Calculated properties

HfTiGe$_{2}$Si$_{2}$ (F222, #22), +0.8% isotropic strain within the (010) plane by PBEsol -> average volume per atom 16.2 Å³/atom
Ag5PS4I2 (Amm2), +2% biaxial strain in the (001) plane, other dimensions held by r²SCAN+D3(BJ) -> theoretical minimum vertical band gap 1.747 eV
K$_{2}$Na$_{2}$V$_{2}$O$_{7}$ (P6$_{3}$/mmc, #194) by PBE+U -> average volume per atom 20.7 Å³/atom
Co$_{3}$NiSi$_{8}$ (Cmmm, #65), under an applied pressure of 4 GPa by PBE -> cell length a 7.550 angstrom, b-axis length 10.66 angstrom, unit-cell edge length c 3.762 angstrom, crystallographic density D$_{x}$ 5.048 g/cc, mean nearest-neighbor separation 2.297 angstrom
Mn$_{4}$CdO$_{8}$ (R$\bar{3}$m, #166) by PBE+U -> cell length a 5.995 angstrom, unit-cell edge length c 16.62 angstrom
AsNiSe$_{3}$ (C2/m, #12), under an applied pressure of 4.5 GPa by LDA -> average volume per atom 18.4 Å³/atom
δ-titanium hydride (Fm$\bar{3}$m, #225) by PBEsol -> cell length a 4.376 angstrom, crystallographic density D$_{x}$ 3.954 g/cc, mean nearest-neighbor separation 1.895 angstrom, min. NN distance for Ti 1.895 angstrom [expt.: a = 4.465 Å (diffraction), density = 3.738 g/cm³ (fcc, X-ray density)]
HfSiC2 (P3m1) by SevenNet-l3i5 (machine-learned potential) -> polycrystalline shear modulus in the Voigt-Reuss-Hill approximation 35.59 GPa, Young's modulus (Voigt–Reuss–Hill average) 99.17 GPa, C$_{11}$ 257.6 GPa, C$_{12}$ 103.6 GPa, C$_{13}$ 87.28 GPa, C$_{33}$ 323.9 GPa
stibiocolumbite (SbNbO$_{4}$), +1% (001) biaxial strain, out-of-plane dimension fixed by MACE-MPA-0 (machine-learned potential) (remark: doubtful) -> strain energy per atom 1.274 meV/atom, avg. in-plane stress (+ = tension) 1.516 GPa
In2SbBi (P4mm), at 6 GPa by PBE+D3(BJ) -> lowest ω$_{opt}$(Γ) (< 0 if imaginary) 47.95 cm^-1
SnSi3 (R3m), -3% uniaxial strain along [0001] by CHGNet 0.3.0 (machine-learned potential) (remark: without LO-TO splitting) -> highest Γ-point phonon frequency 377 cm^-1
Ga2AlP3 (Imm2), +4.5% shear strain between [001] and [100] by mBJ -> theoretical minimum vertical band gap 2.743 eV
NaCl-type sodium iodide by PBE+D3(BJ) -> average volume per atom 32.2 Å³/atom [expt.: volume = 33.90 Å³/atom (diffraction)]
SnHg$_{2}$SeTe$_{2}$ (P3m1, #156) by rev-vdW-DF2 -> D(E) averaged from about 0.2 eV below to about 0.2 eV above E$_{F}$ 0.282 states/eV per atom
zinc-blende SiGe (F-43m) by GFN1-xTB (tight binding) -> polycrystalline shear modulus in the Voigt-Reuss-Hill approximation 39.11 GPa, Young's modulus (Voigt–Reuss–Hill average) 100.2 GPa, structural energy difference relative to the Cm form 1.63 meV/atom
CsTlF$_{3}$ (Pm$\bar{3}$m, #221) by SevenNet-0 (machine-learned potential) -> average volume per atom 22.1 Å³/atom
rutile (titanium dioxide), +1.5% isotropic strain within the (001) plane by PBE -> lowest ω$_{opt}$(Γ) (< 0 if imaginary) -124.0 cm^-1, mean clamped-ion dielectric constant 7.825, directionally averaged long-wavelength refractive index 2.797 [expt.: unstrained TiO2 (rutile, P42/mnm): electronic permittivity = 7, refractive index = 2.9 (larger of the two principal indices)]
Mg$_{4}$CdZnO$_{6}$ (P$\bar{3}$m1, #164), +2% axial strain in the [11$\bar{2}$0] direction by PBEsol -> cell length a 3.041 angstrom, unit-cell edge length c 14.97 angstrom, crystallographic density D$_{x}$ 5.075 g/cc, mean nearest-neighbor separation 2.118 angstrom, shortest O–X distance (X in the first shell) 2.089 angstrom, maximum distance from O to its first-shell neighbors 2.333 angstrom
Zr$_{2}$Ni$_{2}$GeSi$_{3}$ (Pm, #6) by PBEsol -> crystallographic density D$_{x}$ 6.314 g/cc, mean nearest-neighbor separation 2.443 angstrom, cell length a 6.019 angstrom, b-axis length 2.934 angstrom, unit-cell edge length c 6.801 angstrom, lattice angle β of the conventional cell 90.31 degrees
zinc-blende HfC (F-43m), at 8 GPa by LDA -> average volume per atom 14.6 Å³/atom
WMoS3Se (P3m1), -3% uniaxial strain along [1-100] by GFN1-xTB (tight binding) -> average volume per atom 17.4 Å³/atom
Fe$_{4}$CoPtNi$_{4}$ (Pm, #6), +4.5% (001) biaxial strain, out-of-plane dimension fixed by PBEsol -> D(E) averaged from about 0.2 eV below to about 0.2 eV above E$_{F}$ 0.964 states/eV per atom, electron spin polarization in an energy window around E$_{F}$ -62.05 %, maximum spin magnetic moment on a single atom 2.909 Bohr magnetons
Co$_{3}$Au$_{3}$Sn$_{2}$ (R3m, #160), under an applied pressure of 4 GPa by LDA -> magnetic moment 0.41 μ_B/atom
K3MoF6 (Fm-3m), at 15 GPa by LDA -> magnetic moment 0.30 μ_B/atom
Si$_{8}$C$_{7}$Ge (Pm, #6), uniaxial [001] strain of +2.25%, laterally clamped by PET-OMat-S (machine-learned potential) -> strain energy per atom 6.261 meV/atom, uniaxial stress (tension positive) 7.546 GPa
Ga$_{4}$Al$_{2}$SbAs$_{5}$ (P3m1, #156) by GFN1-xTB (tight binding) -> lowest ω$_{opt}$(Γ) (< 0 if imaginary) 22.13 cm^-1
CdF2 (P42/mnm), -1.2% biaxial strain in the (001) plane by PET-MAD-S 1.6 (machine-learned potential) -> average volume per atom 15.0 Å³/atom [expt.: unstrained CdF2 (Fm-3m): volume = 13.03 Å³/atom (diffraction)]
Ag$_{2}$InGaS$_{4}$ (I$\bar{4}$, #82) by HSE06@PBE -> theoretical minimum vertical band gap 1.746 eV
Fe2CoPtNi4 (Pmm2) by MACE-MPA-0 (machine-learned potential) -> polycrystalline shear modulus in the Voigt-Reuss-Hill approximation 99.22 GPa, Young's modulus (Voigt–Reuss–Hill average) 256.7 GPa, VRH Poisson's ratio 0.294, longitudinal sound speed in the polycrystalline material 5.693 km/s, transverse sound velocity v$_{t}$ of the polycrystalline aggregate 3.077 km/s, Debye temperature Θ$_{D}$ from the average sound velocity 447.9 K
Pb$_{2}$ZnS$_{2}$Te (I4mm, #107) by PBE -> D(E) averaged from about 0.2 eV below to about 0.2 eV above E$_{F}$ 0.200 states/eV per atom
FeCo$_{2}$Pd (P4mm, #99), +1.2% isotropic strain within the (110) plane by PET-OMat-S (machine-learned potential) -> average volume per atom 12.4 Å³/atom
Mn3AlC (Pm-3m), spins ferromagnetic by PBE -> D(E) averaged from about 0.4 eV below to about 0.4 eV above E$_{F}$ 0.795 states/eV per atom, electron spin polarization in an energy window around E$_{F}$ -33.33 %, maximum spin magnetic moment on a single atom 1.442 Bohr magnetons [expt.: Mn3AlC (perovskite type, Pm-3m): ordered moment = 1.25 μB (for Mn)]